Al2O3 (Pna21): calculated and measured properties

Density
- measured: 3.72 g/cm³ (κ)
- calculated, GGA-PBE: 3.658 g/cm³
- calculated, GGA-PBEsol: 3.74 g/cm³
- calculated, r2SCAN meta-GGA: 3.77 g/cm³
- calculated, HSE06 hybrid DFT: 3.78 g/cm³

Volume
- measured: 9.03 Å³/atom (diffraction)
- calculated, CHGNet 0.3.0 (machine-learned potential): 9.28 Å³/atom
- calculated, PET-OMat-S (machine-learned potential): 9.254 Å³/atom
- calculated, HSE06 hybrid DFT: 8.95 Å³/atom
- calculated, MACE-MPA-0 (machine-learned potential): 9.264 Å³/atom
- calculated, r2SCAN meta-GGA: 8.98 Å³/atom
- calculated, rigid-ion Morse (force field): 8.673 Å³/atom
- calculated, PET-MAD-S 1.6 (machine-learned potential): 8.994 Å³/atom
- calculated, GGA-PBE: 9.258 Å³/atom
- calculated, GGA-PBEsol: 9.043 Å³/atom
- calculated, r²SCAN+D3(BJ)-ATM: 8.925 Å³/atom
- calculated, PET-OMat-S+D3(BJ) (machine-learned potential): 9.081 Å³/atom

Formation energy
- measured: -1666.5 kJ/mol, or -3.4544 eV/atom (formation enthalpy, κ, 298 K)
- measured: -397 kcal/mol, or -3.44 eV/atom (formation enthalpy, κ, 298 K)
- measured: -1662 kJ/mol, or -3.445 eV/atom (formation enthalpy, κ, 298.15 K)
- calculated, GGA-PBE: -3.004 eV/atom
- calculated, GGA-PBEsol: -3.062 eV/atom
- calculated, MACE-MPA-0 (machine-learned potential): -3.154 eV/atom
- calculated, r2SCAN meta-GGA: -3.284 eV/atom
- calculated, the RPA on formation and cohesion (on r²SCAN's orbitals): -3.38 eV/atom
- calculated, HSE06 hybrid DFT: -3.129 eV/atom